First-principles data

rhombohedral CoZnO2 (cobalt zinc oxide) (R-3m, No. 166) (C2/m starting geometry) was studied in PW91 (remark: doubtful: it includes the strain energy of another functional's geometry), where its energy difference ΔE with respect to the P3m1 phase equals 114.5 meV/atom.
orthorhombic AlB3N4 (Imm2, No. 44) was studied in r2SCAN+D3(BJ)-ATM, where its theoretical energy band gap equals 3.00 eV.
cubic Ti4C3N (Pm-3m, No. 221) was studied in r2SCAN, where its ΔE_f equals -1.30 eV per atom.
tetragonal Cu2S (copper(I) sulfide) (P43212, No. 96) (-0.5% uniaxial deformation along [110]) was studied in PBEsol (remark: without LO-TO splitting), where its highest Γ-point phonon frequency equals 342 cm⁻¹.
As measured, Sc (P63/mmc) has a volume of 24.97 Å³/atom (diffraction). hcp scandium (P63/mmc, No. 194) was studied in PBE, where its average volume per atom equals 24.6 Å³/atom.
Within SevenNet-l3i5+D3(BJ) (machine-learned potential), rhombohedral Cs2SnCl3I3 (R3m, No. 160) is found to have an average volume per atom of 38.4 Å³/atom.
monoclinic CdMnSe2 (cadmium manganese selenide) (Pm, No. 6) (+3% isotropic strain within the (100) plane) was studied in PBE0, where its total magnetic moment per atom equals 0.00 μB per atom.
CuPt-ordered Ga0.5Al0.5As (biaxially strained by +3.6% in the (0001) plane, cell otherwise fixed) was studied in revPBE (remark: doubtful: the gap is so narrow that the bands may be crossed or inverted), where its theoretical energy band gap equals 0.13 eV.
Measurements on Pb2FeTaO6 (alloy, R3m) find an ordered moment of 3.08 μB (for Fe, 10 K, neutron powder diffraction). Within PBEsol, cubic Pb2FeTaO6 (lead iron tantalate) (Fm-3m, No. 225) (moments aligned ferromagnetically) is found to have a maximum local spin moment of 0.824 μ_B.
Co4HfZrSi4 (P4/mmm) was studied in r2SCAN, where its lattice parameter a equals 3.708 Å, its cell length c equals 9.568 Å, its calculated density equals 7.796 g cm⁻³, its nearest-neighbor distance averaged over all atoms equals 2.349 Å, its min. Hf–1NN distance equals 2.868 Å and its first-shell Hf bond distance (max.) equals 3.011 Å.
Within LDA, SnSi5 (I-4m2) is found to have an arithmetic mean of the Voigt and Reuss shear moduli of 56.22 GPa, a Young's modulus (Voigt–Reuss–Hill average) of 138.2 GPa, an elastic stiffness coefficient c11 of 168.6 GPa, an elastic stiffness coefficient c12 of 30.91 GPa and an elastic stiffness coefficient c13 of 56.46 GPa.
Experimentally, TiSi2 (Fddd) at ambient pressure has a volume of 14.14 Å³/atom (diffraction). C54 titanium disilicide (at p = 3 GPa) was studied in r2SCAN, where its average volume per atom equals 13.7 Å³/atom.
Within WC, rhombohedral BaPbBr6 (barium lead bromide) (R-3m, No. 166) is found to have a lowest zone-center optical phonon frequency (negative if imaginary) of -43.18 cm⁻¹.
Within PBE, monoclinic ordered Ge1.5Sn1.5N4 (Pm, No. 6) (+1% uniaxial deformation along [001]) (remark: doubtful) is found to have a direction-averaged hole mass m_h (harmonic mean) of 2.030 m_e.
orthorhombic SnSi4CGe4 (Imm2, No. 44) was studied in r2SCAN, where its lattice parameter a equals 3.805 Å, its length of lattice vector b equals 3.863 Å, its cell length c equals 27.30 Å, its calculated density equals 4.416 g cm⁻³ and its nearest-neighbor distance averaged over all atoms equals 2.308 Å.
orthorhombic TiNiSi2 (titanium nickel silicide) (Pmn21, No. 31) was studied in PBE, where its density of states within about 0.2 eV of the Fermi energy equals 0.364 states/eV per atom.
rhombohedral GaFe3O6 (gallium iron oxide) (R3, No. 146) was studied in PET-OMat-S (machine-learned potential), where its bulk elastic modulus equals 187 GPa.
Within PBEsol, tetragonal Sr2TiNbO6 (strontium titanium niobium oxide) (P4/mmm, No. 123) is found to have an average volume per atom of 12.4 Å³/atom.
trigonal Sn2PbSeTe2 (P-3m1, No. 164) was studied in PBE, where its average volume per atom equals 31.9 Å³/atom.
TiSSe (Cm) was studied in r2SCAN (remark: doubtful: it includes the strain energy of another functional's geometry), where its ΔE_f equals -1.37 eV per atom.
trigonal Al5InN6 (aluminum indium nitride) (P31m, No. 157) was studied in PBEsol, where its total (electronic + ionic) dielectric constant equals 9.4.
Nb2WMoS8 (Pmm2) (+1% uniaxial strain along [100]) was studied in GFN1-xTB (tight binding) (remark: doubtful: this method may have relaxed the cell to another structure than the given one), where its density of states within about 0.4 eV of the Fermi energy equals 0.568 states/eV per atom, its energy relative to the unstrained structure equals 0.730 meV/atom and its uniaxial tensile stress (negative in compression) equals 1.193 GPa.
Within LDA, trigonal CdZn2S3 (cadmium zinc sulfide) (P3m1, No. 156) is found to have an elastic stiffness coefficient c33 of 143.2 GPa and an elastic stiffness coefficient c44 of 23.73 GPa.
tetragonal Rh2Ni3Al10 intermetallic (P4/mmm, No. 123) (biaxially strained by +4.5% in the (001) plane, cell otherwise fixed) was studied in PBEsol, where its density of states within about 0.4 eV of the Fermi energy equals 0.426 states/eV per atom, its energy relative to the unstrained structure equals 48.48 meV/atom and its ⟨σ_∥⟩ (tension positive) equals 10.09 GPa.
Within PET-OMAD-S (machine-learned potential), MoSiC2 (Ima2) is found to have a bulk elastic modulus of 215 GPa.
Ti3VO8 (Immm) (-0.5% uniaxial strain along [010]) was studied in PBE, where its first-shell O bond distance (max.) equals 2.004 Å and its mean strain normal to the load axis equals 0.068 %.
trigonal ordered Cd0.5Zn0.5Te (P3m1, No. 156) was studied in PBEsol, where its calculated density equals 5.846 g cm⁻³, its nearest-neighbor distance averaged over all atoms equals 2.673 Å, its lattice parameter a equals 4.410 Å, its cell length c equals 7.301 Å and its mean distance d_avg of the 4 nearest atoms from the Zn site equals 2.660 Å.
Sr2Br3I (P-6m2) was studied in HSE06@PBE, where its theoretical energy band gap equals 4.18 eV.
monoclinic Hf6C5 (hafnium carbide) (C2/m, No. 12) was studied in PBEsol, where its density of states within about 0.4 eV of the Fermi energy equals 0.229 states/eV per atom.
In experiments on LiAg2Ge (Fm-3m), a = 6.326 Å (diffraction). Within PBEsol, cubic LiAg2Ge (lithium silver germanide) (Fm-3m, No. 225) is found to have a lattice parameter a of 6.300 Å, a calculated density of 7.843 g cm⁻³ and a nearest-neighbor distance averaged over all atoms of 2.728 Å.
Within PBEsol, tetragonal YMo4N5 (yttrium molybdenum nitride) (P4/mmm, No. 123) (uniaxial strain ∥ [001]: +3%, transverse dimensions constant) is found to have a density of states within about 0.2 eV of the Fermi energy of 0.767 states/eV per atom, an energy relative to the unstrained structure of 13.40 meV/atom and a uniaxial tensile stress (negative in compression) of 8.328 GPa.
Within PET-OMAD-S (machine-learned potential), monoclinic WSe3 (tungsten triselenide) (P21/c, No. 14) (remark: without LO-TO splitting) is found to have a highest Γ-point phonon frequency of 285 cm⁻¹.